DFT (LDA) run on Ni [I4/mmm, No. 139] finished: mean Fermi velocity ⟨vF⟩ = 3.199 10⁵ m/s, maximum local spin moment = 0.604 μB; vs experimental value: Ni (fcc, Fm-3m): ordered moment = 0.6 μB (for Ni, 0 K, neutron diffraction)
rigid-ion Morse (force field) run on GeSn3O8 [C2/m, No. 12] finished: volume = 11.3 Å³/atom
rev-vdW-DF2 run on PdSe2 [Pa-3, No. 205] finished: formation energy = -0.27 eV/atom
rev-vdW-DF2 run on InB4Sb5 [R3m, No. 160] finished: volume = 21.4 Å³/atom
GW (G0W0 from PBE) run on HfO2 [P42/nmc], -2% biaxial strain in the (110) plane finished: theoretical bandgap energy = 6.22 eV; vs experimental value: unstrained HfO2 (phase not stated): band gap = 5.9 eV
DFT (r2SCAN) run on BaPbSn2O6 [P4/mmm, No. 123], +0.8% uniaxial deformation along [110] finished: mean strain normal to the load axis = -0.198 %
DFT (LDA) run on SnSi4C5 [P3m1] finished: mh* (harmonic average over directions) = 0.602 m_e
DFT (PBE) run on Ba2ZrNbO6 [Fm-3m] finished: density ρ = 6.341 g/cc, average nearest-neighbour interatomic distance = 2.234 Å, a-axis lattice constant = 8.345 Å, average distance from the Nb site to its 6 nearest neighbors = 2.045 Å
LAK run on HfZr2SnO8 [P-4m2, No. 115] finished: CBM effective mass = 0.50 m_e
DFT (PBE) run on ZnGa2S2Se2 [Cmm2] (remark: doubtful) finished: mh* (harmonic average over directions) = 0.596 m_e
DFT (PBE) run on BaMn2As2 [I4/mmm, No. 139], non-spin-polarized finished: a-axis lattice constant = 3.883 Å, c-axis lattice parameter = 13.28 Å, density ρ = 6.587 g/cc, average nearest-neighbour interatomic distance = 2.568 Å; vs experimental value: BaMn2As2 (tetragonal ThCr2Si2-type, I4/mmm): a = 4.168, c = 13.468 Å (300 K, neutron powder diffraction)
PET-OMAD-S (machine-learned potential) run on VNb5N6 [P-6m2, No. 187], biaxially strained by +2% in the (11-20) plane finished: strain-induced change in total energy = 14.54 meV/atom, mean biaxial stress (tension positive) = 11.39 GPa
DFT (PBEsol) run on defect chalcopyrite MnGa2S4, non-spin-polarized finished: a-axis lattice constant = 5.178 Å, c-axis lattice parameter = 10.44 Å, density ρ = 3.828 g/cc, average nearest-neighbour interatomic distance = 2.203 Å; vs experimental value: MnGa2S4 (I-4): a = 5.46 Å (single crystal, X-ray diffraction); MnGa2S4 (α, C2/c): density = 3.6 g/cm³ (X-ray density)
DFT (PBE) run on xenotime YPO4 [I41/amd] (remark: doubtful: it includes the strain energy of another functional's geometry) finished: formation energy = -2.95 eV/atom
DFT (PBEsol) run on RhCo [R-3m], -3% biaxial strain in the (11-20) plane, other dimensions held finished: average nearest-neighbour interatomic distance = 2.415 Å, shortest Co–neighbor distance in the first coordination shell = 2.341 Å, largest Co–ligand distance in the first coordination shell = 2.600 Å
r2SCAN+rVV10 run on BiSb3Se6, 2D form finished: electron affinity (EA) = 4.85 eV
PW91 run on Sb2S3, 2D form, ε_biax = +1% in plane (remark: without LO-TO splitting) finished: maximum zone-center phonon frequency (no LO-TO splitting) = 271 cm^-1
DFT (LDA) run on ScCu2InO4 [P-3m1, No. 164] (remark: doubtful) finished: mh* (harmonic average over directions) = 1.308 m_e
HSE06@PBE run on MoTe2, 2D form, in-plane uniaxial ε = +4.5%, ⊥ shortest lattice translation finished: ionization potential = 4.99 eV
DFT (PBEsol) run on BiVTe4 [C2/m] finished: near-Fermi-level density of states (DOS, window half-width ≈ 0.2 eV) = 0.828 states/eV per atom, spin polarization near the Fermi level = 42.15 %, maximum local spin moment = 1.439 μB
hybrid DFT (HSE06) run on Hg3Zn3S5Se [P3m1, No. 156], biaxially strained by -1% in the (0001) plane finished: theoretical direct band gap = 0.520 eV
DFT (PBE) run on KPS3 [C2/m, No. 12] (remark: without LO-TO splitting) finished: maximum zone-center phonon frequency (no LO-TO splitting) = 640 cm^-1
PET-OMat-S (machine-learned potential) run on Ta4Al3Ru [Im-3m, No. 229] finished: volume = 16.6 Å³/atom
rev-vdW-DF2 run on WCr3O12 [Pm, No. 6], biaxially strained by +2.4% in the (001) plane finished: largest Cr–ligand distance in the first coordination shell = 1.591 Å, lattice strain Δd/d0 of the (001) planes = -3.164 %
DFT (PBE) run on Ni2AuSn [F-43m, No. 216] finished: near-Fermi-level density of states (DOS, window half-width ≈ 0.2 eV) = 0.634 states/eV per atom, mean Fermi velocity ⟨vF⟩ = 5.731 10⁵ m/s
DFT (PBEsol) run on Co2Pd2SiGe [P3m1, No. 156], -0.75% uniaxial deformation along [0001] finished: theoretical bandgap energy = 0.00 eV
GW (G0W0 from PBE) run on WSeTe [P63mc, No. 186], +2% [11-20] uniaxial strain, lateral dimensions fixed finished: theoretical direct band gap = 1.618 eV
DFT (PBEsol) run on Cs2PbMgBr6 [P4/mmm] finished: formation energy = -1.56 eV/atom
WC run on Zr2HfCN2 [P3m1, No. 156], fixed Ti2HfCN2 cell finished: theoretical bandgap energy = 0.00 eV
GFN1-xTB (tight binding) run on rock-salt SiC [Fm-3m], +3.6% uniaxial strain along [111] finished: strain-induced change in total energy = 19.34 meV/atom, longitudinal stress in uniaxial tension (+) or compression (−) = 18.35 GPa
PET-OMat-S (machine-learned potential) run on galena (PbS) [Fm-3m, No. 225] finished: volume = 27.0 Å³/atom; vs experimental value: volume = 25.91 Å³/atom (150 K, diffraction)
DFT (PBEsol) run on SnGe3 [R3m], +2% uniaxial strain along [0001], other dimensions held finished: average nearest-neighbour interatomic distance = 2.531 Å, shortest Sn–neighbor distance in the first coordination shell = 2.609 Å, largest Sn–ligand distance in the first coordination shell = 2.681 Å